With PET-OMAD-S (machine-learned potential), we obtain for hexagonal SiGe in P-6m2, hexagonal a bulk modulus of 75 GPa.
Calculations on orthorhombic Ni2Pt3Fe in Pmmm, orthorhombic with MACE-MPA-0 (machine-learned potential) yield a volume of 14 Å³ per atom.
Calculations on rhombohedral InGaPSb in R3m, rhombohedral (+1.6% uniaxial strain parallel to [0001]) with DFT-PBEsol yield an energy relative to the unstrained cell of 2.110 meV/atom and a uniaxial stress, positive in tension of 1.631 GPa.
Calculations on orthorhombic Rb2S3 in Cmc2_1, orthorhombic with DFT-PBEsol yield a mean electron mass of 0.60 electron masses.
Measurements on unstrained SiSe2 (bulk chain structure of edge-sharing tetrahedra, Ibam) find a highest zone-centre phonon of 515 cm⁻¹ (Raman). With PET-OMat-S+D3(BJ) (machine-learned potential), we obtain for orthorhombic SiSe2 (under biaxial strain of -1.5% in the (100) plane) (remark: without LO-TO splitting) a top optical phonon of 496 cm⁻¹.
Calculations on monoclinic Ga3TeSe2 in Cm, monoclinic with PBE+D3(BJ) yield a lattice constant a of 16.29 Å, a lattice constant b of 3.888 Å, a lattice constant c of 12.21 Å, a density of 5.200 g/cm³, a mean distance to the nearest neighbour of 2.489 Å and a β of the conventional cell of 125.2 °.
Calculations on orthorhombic Co2VTi in Pmm2, orthorhombic (under biaxial strain of +2.4% in the (001) plane) with DFT-PBEsol yield a computed band gap of 0.0 eV.
Calculations on orthorhombic CSiO4 in Cmmm, orthorhombic with MACE-MPA-0 (machine-learned potential) (remark: doubtful: it relaxed to a cell whose proportions differ from the given one's by over 8%) yield a volume of 9 Å³ per atom.
With SevenNet-0 (machine-learned potential), we obtain for monoclinic AlGa3O6 in Cm, monoclinic an energy of formation of -2.2 eV per atom.
In the lab, unstrained NaNO2 (Imm2) shows a refractive index of 1.651 (at 589 nm, greatest principal value). Calculations on orthorhombic NaNO2 in Imm2, orthorhombic (+3% shear deformation between [001] and [100]) with DFT-PBEsol yield a lowest optical phonon at the zone centre (negative if imaginary) of 129.2 cm⁻¹, a mean electronic relative permittivity of 2.281 and a long-wavelength refractive index (mean over directions) of 1.510.
With rev-vdW-DF2, we obtain for monoclinic PdSeS in P2_1/c, monoclinic (+2% uniaxial strain parallel to [001]) a longest distance from S to its first shell of neighbours of 2.404 Å and a mean transverse strain of -2.369 %.
As measured, unstrained VCrO4 (VCrO4 type, Cmcm) has an ordered moment of 2.1 μB (for Cr, neutron diffraction). With DFT-PBEsol, we obtain for orthorhombic VCrO4 in Cmmm, orthorhombic (-1% uniaxial strain parallel to [001]) a density of states within about 0.2 eV of the Fermi level of 0.340 states/eV per atom, a spin polarisation near the Fermi level of 95.44 % and a largest spin moment on one atom of 2.238 μB.
With DFT-PBE, we obtain for tetragonal Sn2CdCa in P4/mmm, tetragonal a density of states within about 0.2 eV of the Fermi level of 0.410 states/eV per atom.
Calculations on monoclinic Ge6SSe3Te2 in Cm, monoclinic with DFT-PBEsol yield a volume of 23 Å³ per atom.
Calculations on rhombohedral CdGePBi in R3m, rhombohedral with SevenNet-l3i5 (machine-learned potential) yield an energy of formation of 0.0 eV per atom.
Calculations on TaW2Nb2 in I4/mmm (on the lattice of TaW2Mo2) with DFT-PBE yield a mean distance to the nearest neighbour of 2.752 Å and a mean distance from the Nb site to its 8 nearest neighbours of 2.781 Å.
With r2SCAN+rVV10, we obtain for cubic AlRu2Mo in Fm-3m, cubic a bulk modulus of 268 GPa.
Calculations on trigonal Zn4Mg2Se3Te3 in P3m1, trigonal with DFT-PBEsol yield a hole mass (harmonic mean over directions) of 0.277 m_e.
Calculations on monoclinic AlIn2P3 in Cc, monoclinic with MACE-MPA-0+D3(BJ) (machine-learned potential) yield a volume of 24 Å³ per atom.
Measurements on SiO2 (C2221) find a volume of 15.08 Å³/atom (diffraction). Calculations on orthorhombic SiO2 in C222_1, orthorhombic with SevenNet-0 (machine-learned potential) yield a volume of 16 Å³ per atom.
Calculations on trigonal Ti2HfO6 in P-3m1, trigonal with DFT-PBE yield a volume of 10 Å³ per atom.
Calculations on NbP in I41md (+1.5% biaxial strain in the (100) plane) with DFT-PBE yield a lowest optical phonon at the zone centre (negative if imaginary) of 175.5 cm⁻¹.
In the lab, unstrained FeSi (P213) shows a shear modulus of 116.5 GPa (ultrasonic interferometry with synchrotron X-rays), a Young's modulus of 310 GPa, a C11 of 346.3 GPa (single crystal, 6.5 K, ultrasonic pulse-echo) and a C12 of 113 GPa (single crystal, 300 K). Calculations on cubic FeSi in P2_13, cubic (using the RuSi cell parameters) with DFT-PBEsol yield a density of states within about 0.2 eV of the Fermi level of 0.899 states/eV per atom, a spin polarisation near the Fermi level of -71.63 %, a shear modulus (Hill average) of 69.05 GPa, a Young's modulus (Hill average) of 158.9 GPa, an elastic constant C11 of 141.2 GPa and an elastic constant C12 of 43.21 GPa.
Calculations on an ultrathin sheet of Ge2MoCrTe6 with DFT-PBE (remark: doubtful) yield a work function of 4.2 eV.